As measured, LaVO4 (P21/c) has a volume of 13.90 Å³/atom (293 K, diffraction).
Task: estimate the PBEsol result for LaVO4 (I41/a) (started as C2/c).
Answer: volume per atom 13.2 Å³ per atom

Q: What does r²SCAN+SOC give for CaAu2AgZn2 (P-3m1) (-3% biaxial strain in the (0001) plane, other dimensions held)?
A: The density of electronic states g(E) within roughly 0.2 eV on either side of the Fermi level is 0.329 states/eV per atom, the elastic strain energy is 28.28 meV atom⁻¹ and the average in-plane normal stress (+ tensile, − compressive) is -8.597 GPa.

Q: What does MACE-MPA-0 (machine-learned potential) give for Ba2ZrTiO6 (Fm-3m)?
A: The enthalpy of formation is -3.30 eV per atom.

Q: What does HSE06 give for ZrAuGa (F-43m) (remark: without LO-TO splitting)?
A: The highest optical phonon frequency at Γ is 198 cm-1.

Task: estimate the r²SCAN+D3(BJ) result for MgCu2SiS4 (I-42m).
Answer: enthalpy of formation -0.91 eV per atom

Q: What does PBEsol give for InGeTe2 (R-3m)?
A: The lowest optical phonon frequency at Γ (imaginary shown as negative) is 69.12 cm-1.

Task: estimate the r2SCAN result for CoTi (P4/mmm) (at the lattice parameters of CoMn).
Answer: mean nearest-neighbour (NN) spacing 2.539 angstrom and Ti-site bond length averaged over the 12 nearest neighbours 2.587 angstrom

Q: What does GFN1-xTB (tight binding) give for AgRu7 (P4/mmm)?
A: The B_0 is 174 GPa.

Task: estimate the r²SCAN+rVV10 result for ZrSnSe4 (C2/m).
Answer: density of electronic states g(E) within roughly 0.2 eV on either side of the Fermi level 0.173 states/eV per atom

Task: estimate the r²SCAN+rVV10 result for Ti3S2Te4 (P3m1) (pressurized to 4 GPa) (remark: doubtful: the average over energy may be far from the value at the Fermi level itself, and can even change the other way).
Answer: density of electronic states g(E) within roughly 0.2 eV on either side of the Fermi level 0.393 states/eV per atom

Q: What does PBEsol give for YCu4Zn2 (I4/mmm) (remark: without LO-TO splitting)?
A: The highest optical phonon frequency at Γ is 278 cm-1.

Q: What does B3PW91 give for BaCO3 (Imm2)?
A: The calculated energy gap is 6.37 eV.

Task: estimate the rVV10 result for LiScI4 (P2/m).
Answer: calculated smallest valence-to-conduction band gap at the same k-point 1.378 eV

Task: estimate the PET-OMat-S (machine-learned potential) result for Ga3BP3Bi (Amm2).
Answer: B_0 69 GPa

Q: What does HSE06 give for W2O3 (R-3c)?
A: The density of electronic states g(E) within roughly 0.4 eV on either side of the Fermi level is 0.070 states/eV per atom.

Task: estimate the r²SCAN+D3(BJ) result for K4SeSO6 (P3m1) ((0001)-plane biaxial strain: -3%, cell clamped out of plane).
Answer: elastic strain energy 9.854 meV atom⁻¹ and average in-plane normal stress (+ tensile, − compressive) -3.162 GPa

Task: estimate the WC result for Cs2Na2SeTe (P4mm).
Answer: calculated smallest valence-to-conduction band gap at the same k-point 1.997 eV

Task: estimate the PBEsol result for MgLaNi2P2 (P-3m1) (-1% biaxial strain in the (11-20) plane).
Answer: lowest optical phonon frequency at Γ (imaginary shown as negative) 122.8 cm-1

Task: estimate the vdW-DF-cx result for Nb2TiMo2 (I4/mmm).
Answer: density of electronic states g(E) within roughly 0.2 eV on either side of the Fermi level 1.223 states/eV per atom

Task: estimate the SG4 result for BaSi2 (P4332) (-1% biaxial strain in the (111) plane).
Answer: elastic strain energy 2.220 meV atom⁻¹ and average in-plane normal stress (+ tensile, − compressive) -1.436 GPa

Task: estimate the HSE06 result for SrZnC2O6 (R-3) (biaxially strained by +1.5% in the (10-10) plane).
Answer: calculated smallest valence-to-conduction band gap at the same k-point 6.686 eV, elastic strain energy 2.022 meV atom⁻¹ and average in-plane normal stress (+ tensile, − compressive) 1.817 GPa

Task: estimate the LDA result for cubic antiperovskite Sr3SnO (biaxially strained by -2.4% in the (001) plane) (remark: without LO-TO splitting).
Answer: highest optical phonon frequency at Γ 314 cm-1

Task: estimate the r2SCAN result for ZnCd2S2Se (P1).
Answer: lowest optical phonon frequency at Γ (imaginary shown as negative) 24.56 cm-1

Q: What does PBEsol give for CsRbTeF6 (P3) (biaxially strained by -0.5% in the (0001) plane)?
A: The lowest optical phonon frequency at Γ (imaginary shown as negative) is 40.84 cm-1, the average high-frequency dielectric constant is 2.486, the directionally averaged long-wavelength refractive index is 1.577 and the optical anisotropy Δn (n_e − n_o) is -0.054.

Q: What does MACE-MPA-0 (machine-learned potential) give for HfZrSn2O8 (Immm)?
A: The volume per atom is 12.9 Å³ per atom.

Measurements on GaN (P63mc) find a volume of 11.52 Å³/atom (diffraction).
Q: What does r²SCAN+rVV10 give for wurtzite GaN (P63mc)?
A: The volume per atom is 11.3 Å³ per atom.

Q: What does r²SCAN+SOC give for Sn2PbSi5 (Cm)?
A: The enthalpy of formation is 0.20 eV per atom.

Task: estimate the PBEsol result for LiCu2Si (Fm-3m) (remark: without LO-TO splitting).
Answer: highest optical phonon frequency at Γ 448 cm-1

Task: estimate the r2SCAN result for BeHg4S3Te2 (R3m) (remark: without LO-TO splitting).
Answer: highest optical phonon frequency at Γ 489 cm-1

Q: What does PBEsol give for HfTi2V6Mn3 (Immm) (remark: without LO-TO splitting)?
A: The highest optical phonon frequency at Γ is 309 cm-1.

Task: estimate the PET-MAD-S 1.6 (machine-learned potential) result for B3N2P (I-4m2) (remark: without LO-TO splitting).
Answer: highest optical phonon frequency at Γ 1052 cm-1

Task: estimate the PBEsol+DMFT result for W3MoC4 (Amm2).
Answer: calculated energy gap 0.00 eV